First-principles data

Within PBE, ZnHg8S3Te6 [P31m] is found to have a ΔH_f of -0.20 eV per atom.
Within PBE, TiSn3S8 [R-3m] is found to have a ΔH_f of -0.62 eV per atom.
Within LDA, Cs4Pb4BrCl11 [Pm] is found to have a ΔH_f of -1.69 eV per atom.
HfWO4 [P4/mmm] was studied in PBEsol, where its ΔH_f equals -2.54 eV per atom.
Na2Li2TaNb3O12 [R3] was studied in LDA, where its ΔH_f equals -2.87 eV per atom.
HgSiCSe [R3m] was studied in PBE+rVV10L (remark: doubtful: it includes the strain energy of another functional's geometry), where its ΔH_f equals 0.68 eV per atom.
Y2ScIn2N5 [Immm] was studied in PBE, where its ΔH_f equals -0.93 eV per atom.
Within PBE, D023 ZrAl3 [I4/mmm] (remark: doubtful: it includes the strain energy of another functional's geometry) is found to have a ΔH_f of -0.49 eV per atom. Experiment gives it a formation enthalpy of -206 kJ/mol (at 298 K, by solution calorimetry).
Within LDA, MnP-type NiSi (remark: doubtful: it includes the strain energy of another functional's geometry) is found to have a ΔH_f of -0.54 eV per atom. Experimentally, it has a formation enthalpy of -20.6 kcal/mol (298 K).
ScInAlN3 [P3m1] was studied in PBEsol, where its ΔH_f equals -1.01 eV per atom.
K6Cl5Br [P2/m] was studied in PBE, where its ΔH_f equals -1.97 eV per atom.
Within LDA, Ta3VSe8 [C2/m] (remark: doubtful: it includes the strain energy of another functional's geometry) is found to have a ΔH_f of -0.77 eV per atom.
AlInO3 [R3c] was studied in LDA, where its ΔH_f equals -2.63 eV per atom.
YRe2SiC [Cmcm] was studied in PET-OMat-S (machine-learned potential), where its ΔH_f equals -0.48 eV per atom.
Ti2Ta2NbVC6 [Amm2] was studied in SevenNet-0 (machine-learned potential), where its ΔH_f equals -0.69 eV per atom.
Within PBE, Zr3C2 [R3m] is found to have a ΔH_f of -0.77 eV per atom.